At the LDA level, ordered Ta<sub>2.5</sub>Nb<sub>0.5</sub>Sb (#115) ((001) in-plane biaxial strain of +2%) shows a theoretical energy gap of 0.00 eV.
According to MACE-MPA-0 (machine-learned potential), Cs3NbO8 (I-42m) has a formation energy per atom of -1.54 eV per atom.
At the PBEsol level, orthorhombic perovskite SrHfO<sub>3</sub> (#62) shows a theoretical smallest direct gap of 4.337 eV. Experiment gives SrHfO3 (Pnma) a band gap of 6.1 eV (film, spectroscopic ellipsometry).
At the PET-OMAD-S (machine-learned potential) level, ordered Sn<sub>0.3</sub>Ge<sub>0.3</sub>Si<sub>0.4</sub> (#44) shows a Hill-averaged shear modulus G<sub>H</sub> of 32.37 GPa and a Young's modulus E in the Hill approximation of 82.73 GPa.
According to SevenNet-l3i5 (machine-learned potential), Y6ScInN8 (C2/m) has a formation energy per atom of -1.49 eV per atom.
At the PBEsol level, Ta<sub>2</sub>Al<sub>3</sub>C<sub>4</sub> (#194) (at p = 5 GPa) shows a volume per atom of 10.8 Å³ per atom.
According to PBEsol, Ga<sub>3</sub>As<sub>2</sub>Sb (#156) has a volume per atom of 24.7 Å³ per atom.
According to PET-OMat-S (machine-learned potential), ordered Zr<sub>0.4</sub>Ti<sub>0.6</sub>N (#166) (uniaxial [1-100] strain of +1%) has a strain energy per atom of 1.050 meV per atom and a uniaxial stress (tension positive) of 3.172 GPa.
At the LDA level, rock-salt AlN shows a B<sub>0</sub> of 275 GPa. Measurements on it find a bulk modulus of 221 GPa (rock-salt, high-pressure phase, zero-pressure value, energy-dispersive XRD).
According to r2SCAN, ordered In<sub>0.75</sub>Ga<sub>0.25</sub>S (#97) (at p = 0.5 GPa) has a theoretical smallest direct gap of 0.374 eV.
According to PBEsol, CdZn5S6 (P3m1) (at 0.5 GPa) has an electron effective mass of 0.17 m0.
At the LDA level, ZnCNi<sub>3</sub> (#221) (same cell size and shape as MgCNi<sub>3</sub>) shows a lowest zone-center optical phonon frequency (negative if imaginary) of 141.3 cm-1.